Computed values

We ran r²SCAN+U on triuranium octoxide (Ama2) and found that its bulk over shear modulus is 3.03, its longitudinal sound speed is 5.18 km/s, its transverse sound speed is 2.48 km/s, its mean sound speed is 2.79 km/s, its Debye temperature is 335 K and its minimum lattice thermal conductivity is 0.92 W/(m K).
We ran r²SCAN on Ir₅Ni₂Co₂ (C2/m) (remark: metallic, and in good metals electrons carry most of the heat) and found that its bulk over shear modulus is 2.03, its longitudinal sound speed is 5.24 km/s, its transverse sound speed is 2.86 km/s, its mean sound speed is 3.18 km/s, its Debye temperature is 404 K and its minimum lattice thermal conductivity is 1.1 W/(m K).
When AlCuY₂ (Fm3̄m) is calculated with r²SCAN (remark: metallic, and in good metals electrons carry most of the heat), the bulk over shear modulus is 1.96, the longitudinal sound speed is 4.88 km/s, the transverse sound speed is 2.69 km/s, the mean sound speed is 3.00 km/s, the Debye temperature is 315 K and the minimum lattice thermal conductivity is 0.71 W/(m K).
We ran r²SCAN on filled skutterudite Os₄CeP₁₂ and found that its bulk over shear modulus is 1.43, its longitudinal sound speed is 6.75 km/s, its transverse sound speed is 4.05 km/s, its mean sound speed is 4.48 km/s, its Debye temperature is 535 K and its minimum lattice thermal conductivity is 1.3 W/(m K).
When Ti₃Si (P4₂/n) is calculated with r²SCAN (remark: metallic, and in good metals electrons carry most of the heat), the bulk over shear modulus is 1.84, the longitudinal sound speed is 7.24 km/s, the transverse sound speed is 4.07 km/s, the mean sound speed is 4.52 km/s, the Debye temperature is 531 K and the minimum lattice thermal conductivity is 1.3 W/(m K).
We ran r²SCAN on CrAgGeSe₃ (Cmcm) and found that its bulk over shear modulus is 2.03, its longitudinal sound speed is 3.66 km/s, its transverse sound speed is 2.00 km/s, its mean sound speed is 2.23 km/s, its Debye temperature is 237 K and its minimum lattice thermal conductivity is 0.54 W/(m K).
We ran r²SCAN on CaNiGe3 (I4mm) (remark: metallic, and in good metals electrons carry most of the heat) and found that its bulk over shear modulus is 2.24, its longitudinal sound speed is 4.91 km/s, its transverse sound speed is 2.60 km/s, its mean sound speed is 2.91 km/s, its Debye temperature is 330 K and its minimum lattice thermal conductivity is 0.82 W/(m K).
We ran r²SCAN on Ta₄C₃N (Pm3̄m) (remark: metallic, and in good metals electrons carry most of the heat) and found that its bulk over shear modulus is 1.62, its longitudinal sound speed is 6.55 km/s, its transverse sound speed is 3.81 km/s, its mean sound speed is 4.23 km/s, its Debye temperature is 567 K and its minimum lattice thermal conductivity is 1.6 W/(m K).
We ran r²SCAN+rVV10 on C₇H₁₅ClN₂O₄ (P1) and found that its bulk over shear modulus is 2.61, its longitudinal sound speed is 4.05 km/s, its transverse sound speed is 2.04 km/s, its mean sound speed is 2.29 km/s, its Debye temperature is 339 K and its minimum lattice thermal conductivity is 1.1 W/(m K).
We ran r²SCAN on Ir₆Ca₄O₁₉ (I23) (remark: metallic, and in good metals electrons carry most of the heat) and found that its bulk over shear modulus is 2.67, its longitudinal sound speed is 4.41 km/s, its transverse sound speed is 2.20 km/s, its mean sound speed is 2.47 km/s, its Debye temperature is 314 K and its minimum lattice thermal conductivity is 0.89 W/(m K).
When Cr7TiO12 (P1) is calculated with r²SCAN+U, the bulk over shear modulus is 2.11, the longitudinal sound speed is 8.55 km/s, the transverse sound speed is 4.61 km/s, the mean sound speed is 5.14 km/s, the Debye temperature is 715 K and the minimum lattice thermal conductivity is 2.2 W/(m K).
When Ca8Pt2Cu (Cm) is calculated with r²SCAN (remark: metallic, and in good metals electrons carry most of the heat), the bulk over shear modulus is 3.61, the longitudinal sound speed is 3.25 km/s, the transverse sound speed is 1.46 km/s, the mean sound speed is 1.65 km/s, the Debye temperature is 157 K and the minimum lattice thermal conductivity is 0.35 W/(m K).
We ran r²SCAN on CuY₈Se₇ (Fm3̄m) (remark: metallic, and in good metals electrons carry most of the heat) and found that its bulk over shear modulus is 1.85, its longitudinal sound speed is 4.71 km/s, its transverse sound speed is 2.64 km/s, its mean sound speed is 2.94 km/s, its Debye temperature is 303 K and its minimum lattice thermal conductivity is 0.67 W/(m K).
When Al₂Mn (Cmmm) is calculated with r²SCAN (remark: metallic, and in good metals electrons carry most of the heat), the bulk over shear modulus is 1.25, the longitudinal sound speed is 6.82 km/s, the transverse sound speed is 4.25 km/s, the mean sound speed is 4.68 km/s, the Debye temperature is 574 K and the minimum lattice thermal conductivity is 1.4 W/(m K).
We ran r²SCAN on Zn₅Ag₅Sr₂ (Pmmm) (remark: metallic, and in good metals electrons carry most of the heat) and found that its bulk over shear modulus is 2.52, its longitudinal sound speed is 3.79 km/s, its transverse sound speed is 1.93 km/s, its mean sound speed is 2.16 km/s, its Debye temperature is 238 K and its minimum lattice thermal conductivity is 0.58 W/(m K).
We ran r²SCAN+rVV10 on GeTe (R-3m) and found that its bulk over shear modulus is 1.32, its longitudinal sound speed is 3.12 km/s, its transverse sound speed is 1.91 km/s, its mean sound speed is 2.11 km/s, its Debye temperature is 206 K and its minimum lattice thermal conductivity is 0.41 W/(m K). Measurements on GeTe (R3m) find a longitudinal speed of sound of 2.98 km/s (polycrystal, 300 K, resonant ultrasound), a transverse speed of sound of 1.8 km/s (polycrystal, resonant ultrasound spectroscopy), a mean speed of sound of 2.19 km/s (polycrystal, 295 K, ultrasonic pulse-echo) and a Debye temperature of 166 K (calorimetric, low-temperature limit).
When Au₂Cr (C2/m) is calculated with r²SCAN (remark: metallic, and in good metals electrons carry most of the heat), the bulk over shear modulus is 3.36, the longitudinal sound speed is 3.55 km/s, the transverse sound speed is 1.64 km/s, the mean sound speed is 1.84 km/s, the Debye temperature is 215 K and the minimum lattice thermal conductivity is 0.58 W/(m K).
When CrCa₆N₅ (P6₃/mcm) is calculated with r²SCAN, the bulk over shear modulus is 2.49, the longitudinal sound speed is 6.57 km/s, the transverse sound speed is 3.36 km/s, the mean sound speed is 3.76 km/s, the Debye temperature is 435 K and the minimum lattice thermal conductivity is 1.1 W/(m K).
We ran r²SCAN on Li6Sr3Ta2O11 (Pmma) and found that its bulk over shear modulus is 1.75, its longitudinal sound speed is 5.74 km/s, its transverse sound speed is 3.27 km/s, its mean sound speed is 3.64 km/s, its Debye temperature is 478 K and its minimum lattice thermal conductivity is 1.3 W/(m K).
We ran r²SCAN+rVV10 on Al₂Eu₃As₄ (C2/c) and found that its bulk over shear modulus is 1.65, its longitudinal sound speed is 4.05 km/s, its transverse sound speed is 2.34 km/s, its mean sound speed is 2.60 km/s, its Debye temperature is 264 K and its minimum lattice thermal conductivity is 0.56 W/(m K).
We ran r²SCAN on V₅B₂P (I4/mcm) (remark: metallic, and in good metals electrons carry most of the heat) and found that its bulk over shear modulus is 1.24, its longitudinal sound speed is 9.43 km/s, its transverse sound speed is 5.88 km/s, its mean sound speed is 6.48 km/s, its Debye temperature is 874 K and its minimum lattice thermal conductivity is 2.4 W/(m K).
When SnZnRhRu (F4̄3m) is calculated with r²SCAN (remark: metallic, and in good metals electrons carry most of the heat), the bulk over shear modulus is 2.13, the longitudinal sound speed is 5.48 km/s, the transverse sound speed is 2.94 km/s, the mean sound speed is 3.29 km/s, the Debye temperature is 398 K and the minimum lattice thermal conductivity is 1.0 W/(m K).
When CaMg2Al (Cmcm) is calculated with r²SCAN (remark: metallic, and in good metals electrons carry most of the heat), the bulk over shear modulus is 1.46, the longitudinal sound speed is 6.20 km/s, the transverse sound speed is 3.71 km/s, the mean sound speed is 4.11 km/s, the Debye temperature is 417 K and the minimum lattice thermal conductivity is 0.88 W/(m K).
We ran r²SCAN+U on CrCuF₆ (R3̄) and found that its bulk over shear modulus is 1.15, its longitudinal sound speed is 5.33 km/s, its transverse sound speed is 3.38 km/s, its mean sound speed is 3.71 km/s, its Debye temperature is 496 K and its minimum lattice thermal conductivity is 1.4 W/(m K).